half-Heusler ErNiBi in F4̄3m, #216 was studied in DFT (PBEsol), where its Debye characteristic temperature from elastic data equals 242.6 K.

tetragonal VIr was studied in r2SCAN meta-GGA, where its Debye characteristic temperature from elastic data equals 413.2 K.

Li3NbO4 in C2/m was studied in optPBE-vdW, where its Debye characteristic temperature from elastic data equals 496.0 K.

Pb1 S4 Sr3 in P4/mmm, #123 (on the lattice of Sr3CaS4) was studied in r2SCAN meta-GGA, where its Debye characteristic temperature from elastic data equals 303.5 K.

Within r2SCAN meta-GGA, Cd2 Mn1 N4 P1 in Amm2, #38 (on the lattice of Zn2MnPN4) is found to have a Debye characteristic temperature from elastic data of 348.9 K.

Ag1 F2 Li1 Sr2 Te2 in P4̄m2, #115 was studied in DFT (PBEsol), where its Debye characteristic temperature from elastic data equals 249.5 K.

Within r2SCAN meta-GGA, Al5 As3 P1 Sb1 in Imm2, #44 (on the lattice of Ga5PAs3Sb) is found to have a Debye characteristic temperature from elastic data of 398.2 K.

Au2 Sr1 in P6/mmm, #191 was studied in DFT (PBEsol), where its Debye characteristic temperature from elastic data equals 152.8 K.

Within r2SCAN meta-GGA, Cd1 Mg1 S2 in Amm2, #38 is found to have a Debye characteristic temperature from elastic data of 192.3 K.

Ag1 As1 Sr1 in Immm, #71 was studied in PET-MAD-S 1.6 (machine-learned potential), where its Debye characteristic temperature from elastic data equals 249.3 K. Experimentally, Ag1 As1 Sr1 (P63/mmc) has a Debye temperature of 220 K (single crystal, calorimetric, low-temperature Cp/T fit with T^3 and T^5 terms).

La1 P2 Ta1 in R3̄m, #166 was studied in AM05, where its Debye characteristic temperature from elastic data equals 359.4 K.

Within DFT (PBEsol), Au3 Ge1 La4 in Pmm2, #25 is found to have a Debye characteristic temperature from elastic data of 157.9 K.

As1 Ni1 Pt5 in P4/mmm, #123 was studied in PET-OMat-S (machine-learned potential), where its Debye characteristic temperature from elastic data equals 256.4 K.

Within r2SCAN meta-GGA, Ir1 Ti4 Zn3 in Pmmm, #47 (remark: doubtful: it relaxed to a cell whose proportions differ from the given one's by over 8%) is found to have a Debye characteristic temperature from elastic data of 320.8 K.

B4 V1 W1 in Pmma, #51 was studied in DFT (PBEsol), where its Debye characteristic temperature from elastic data equals 740.5 K.

Within DFT (PBEsol), BiPTe in Pnma is found to have a Debye characteristic temperature from elastic data of 182.9 K.

Hf1 Li4 S4 in I4̄2m, #121 was studied in WC, where its Debye characteristic temperature from elastic data equals 246.8 K.

Within r2SCAN meta-GGA, hexagonal diamond Sn in P6₃/mmc, #194 is found to have a Debye characteristic temperature from elastic data of 215.2 K. Experiment gives Sn (white) a Debye temperature of 200 K (low temperature limit).

Within r2SCAN meta-GGA, Ge1 O6 Pb1 Se1 in P312, #149 is found to have a Debye characteristic temperature from elastic data of 423.2 K.

H2 S1 Sr2 in P3̄m1, #164 was studied in vdW-DF-cx, where its Debye characteristic temperature from elastic data equals 352.3 K.

Mg1 Pt2 in Pnma, #62 was studied in HSE06 hybrid DFT, where its Debye characteristic temperature from elastic data equals 295.8 K.

Cl1 F3 Pd1 Rb2 in Amm2, #38 was studied in r2SCAN meta-GGA, where its Debye characteristic temperature from elastic data equals 195.1 K.

Within DFT (PBEsol), Co2 Pt1 V3 in P4/mmm, #123 (remark: doubtful) is found to have a Debye characteristic temperature from elastic data of 457.4 K.

Within BEEF-vdW, NiCu2Al4 in Cmmm is found to have a Debye characteristic temperature from elastic data of 522.7 K.

Ca3 Ni2 Sr2 in C2/m, #12 was studied in r2SCAN meta-GGA, where its Debye characteristic temperature from elastic data equals 201.3 K.

Within DFT (PBEsol), Bi2 Co1 Hf4 Zr2 in Amm2, #38 is found to have a Debye characteristic temperature from elastic data of 285.8 K.

Within r2SCAN meta-GGA, Al2 O6 Zn3 in R3m, #160 is found to have a Debye characteristic temperature from elastic data of 520.9 K.

Within rVV10, Heusler TiCo₂Al in Fm3̄m, #225 is found to have a Debye characteristic temperature from elastic data of 559.7 K.

BaSrSTe in R3m was studied in DFT (PBEsol), where its Debye characteristic temperature from elastic data equals 227.9 K.

Ga1 Hf1 Nb1 Ti1 in P4mm, #99 (on the lattice of HfTiNbSn) was studied in DFT (PBEsol), where its Debye characteristic temperature from elastic data equals 257.6 K.

Within DFT (PBEsol), Mg1 Se1 Te3 Zn3 in R3m, #160 (on the lattice of MgCd3SeTe3) is found to have a Debye characteristic temperature from elastic data of 212.4 K.

Cs1 Na2 Sb1 Se4 in I4̄2m, #121 was studied in DFT (PBEsol), where its Debye characteristic temperature from elastic data equals 143.3 K.